TaPbO3 (Pm-3m) by SevenNet-0 (machine-learned potential) => volume 13.7 Å³ per atom
Si4Ge3Sn (Pmm2), +1.5% biaxial strain in the (010) plane by SevenNet-l3i5 (machine-learned potential) => volume 23.6 Å³ per atom
ZnBi2 (P-3m1) by DFT (PBEsol) => volume 26.6 Å³ per atom
Ir3NiMn4 (I4/mmm) by DFT (PBEsol) => volume 13.1 Å³ per atom
NbCo (Pnma) by DFT (r2SCAN) => volume 13.9 Å³ per atom
AlNaSe2 (I-42d) by hybrid DFT (HSE06) => volume 26.4 Å³ per atom; vs measured: AlNaSe2 (C2/c): volume = 24.88 Å³/atom (diffraction)
C5H9Cl4Hg2NO2 (P1) by SevenNet-0+D3(BJ) (machine-learned potential) => volume 13.7 Å³ per atom; vs measured: volume = 13.73 Å³/atom (293 K, diffraction)
ScOF (Pmmn) by SevenNet-0+D3(BJ) (machine-learned potential) => volume 12.0 Å³ per atom; vs measured: ScOF (P21/c): volume = 11.46 Å³/atom (diffraction)
In4NaI5 (R-3m) by DFT (r2SCAN) => volume 40.8 Å³ per atom
Mg2Cd5Te7 (R3m) by DFT (PBEsol) => volume 34.1 Å³ per atom
SnCdP2 chalcopyrite, -1% isotropic strain within the (100) plane by DFT (r2SCAN) => volume 25.3 Å³ per atom
Sc3SbIn2F14 (Imm2), pressure: 15 GPa by DFT (r2SCAN) => volume 13.1 Å³ per atom
SnTi2N (P63/mmc), -2% isotropic strain within the (0001) plane by PET-MAD-S 1.6 (machine-learned potential) => volume 14.1 Å³ per atom
AlCu3S4 (I-42m) by MACE-MPA-0 (machine-learned potential) => volume 18.4 Å³ per atom
β-V2Mg2O7, under uniaxial strain of +0.5% in the [010] direction by DFT (PBEsol) => volume 12.1 Å³ per atom; vs measured: unstrained V2Mg2O7 (P-1): volume = 12.13 Å³/atom (diffraction)
Al3Au2PtZr2Hf (Amm2), -4.5% isotropic strain within the (001) plane by OFR2 => volume 17.0 Å³ per atom
AlB4N5 (I-4), +1.5% uniaxial strain along [001] by DFT (PBEsol) => volume 6.7 Å³ per atom
ordered Ba0.5Sr0.5NiSn (Cm), -0.75% isotropic strain within the (001) plane by PET-MAD-S 1.6 (machine-learned potential) => volume 26.3 Å³ per atom
MnRhPdGa (F-43m) by PET-OMat-S (machine-learned potential) => volume 14.4 Å³ per atom
Ni3CoSe4 (P-43m), -1% isotropic strain within the (110) plane by DFT (PBEsol) => volume 17.5 Å³ per atom
AuAg9 (P4/m) by EAM (force field) => volume 17.0 Å³ per atom
PbSi8C (R3m) by GFN1-xTB (tight binding) => volume 21.3 Å³ per atom
Al2SnNi4Y (R-3m) by MACE-MPA-0 (machine-learned potential) => volume 15.8 Å³ per atom
H3CdSI3 (P1) by PET-MAD-S 1.6+D3(BJ) (machine-learned potential) => volume 28.1 Å³ per atom